First-principles data

AuCuIn<sub>4</sub> (I422, tetragonal); PET-OMat-S (machine-learned potential); second-order elastic constant C<sub>44</sub> 1.20 GPa; polycrystalline Poisson's ratio ν (Hill average) 0.465
hcp Co (P6<sub>3</sub>/mmc, hexagonal); PBEsol+SOC; N(E) within ~0.2 eV of E<sub>F</sub> 0.864 states/eV per atom; highest spin magnetic moment among all atomic sites 1.582 Bohr magnetons; largest single-atom μ<sub>orb</sub> (magnitude) 0.071 Bohr magnetons [measured: ordered moment 1.72 μB (for Co, 0 K, neutron diffraction)]
TiTa3Nb2C3 (P3m1); PET-OMat-S (machine-learned potential); ΔH<sub>f</sub> -0.59 eV/atom
MgRh<sub>2</sub>In (P4/mmm, tetragonal); HSE06; ΔH<sub>f</sub> -0.74 eV/atom
RaAlInTe<sub>4</sub> (I222, orthorhombic), -1.2% uniaxial strain along [100]; r²SCAN; min. optical phonon freq. at Γ (imag. as negative) 23.85 1/cm
IrPtAl<sub>2</sub> (Cmme, orthorhombic); PBEsol; ΔH<sub>f</sub> -0.84 eV/atom
pseudocubic Si3P4 (P-43m), +1.5% biaxial strain in the (110) plane; PBEsol on HSE06 bands + SOC (remark: doubtful); μ<sub>n</sub> (directional avg., T = 300 K) 257.2 cm² V⁻¹ s⁻¹; μ<sub>n</sub> (∥ strain plane, avg., 300 K) 289.4 cm² V⁻¹ s⁻¹
KNaAu<sub>2</sub>Te<sub>2</sub> (P-3m1, trigonal); r²SCAN+rVV10 (remark: doubtful: it includes the strain energy of another functional's geometry); ΔH<sub>f</sub> -0.67 eV/atom
NbSi<sub>4</sub>GeC<sub>4</sub> (Cm, monoclinic); optB88-vdW (remark: doubtful: it includes the strain energy of another functional's geometry); ΔH<sub>f</sub> 0.12 eV/atom
HfAg<sub>2</sub>In (F-43m, cubic); PBEsol; theoretical bandgap 0.00 eV
Co<sub>2</sub>RhNi<sub>3</sub>Sc<sub>6</sub> (Immm, orthorhombic); r²SCAN (remark: without LO-TO splitting); maximum zone-center phonon frequency (no LO-TO splitting) 293 1/cm
HgSiF6 (R-3); AM05; cell volume per atom 12.2 Å3/atom
Rb2ZrCl4Br2 (I4/mmm), on the lattice of Rb2TiCl4Br2; PBEsol; theoretical direct gap E<sub>g</sub>,dir 2.944 eV [measured: unstrained Rb2ZrCl4Br2 (alloy, Fm-3m): optical gap 3.78 eV (optical band gap)]
Ti4ZnC2S (P-6m2), on the lattice of V4ZnC2S; PBEsol; phonon-limited in-plane resistivity ρ<sub>ab</sub> at 300 K 28.89 μΩ·cm; c-axis electron-phonon resistivity at 300 K 79.52 μΩ·cm; electron-phonon coupling strength λ 0.439; electron mean free path (EMFP) at 300 K 5.934 nm
Ti<sub>3</sub>HfC<sub>2</sub>N<sub>2</sub> (Cmmm, orthorhombic); PBEsol; K<sub>0</sub> 275 GPa
LuAlTa<sub>2</sub>O<sub>8</sub> (P2/m, monoclinic); PBEsol; cell volume per atom 11.5 Å3/atom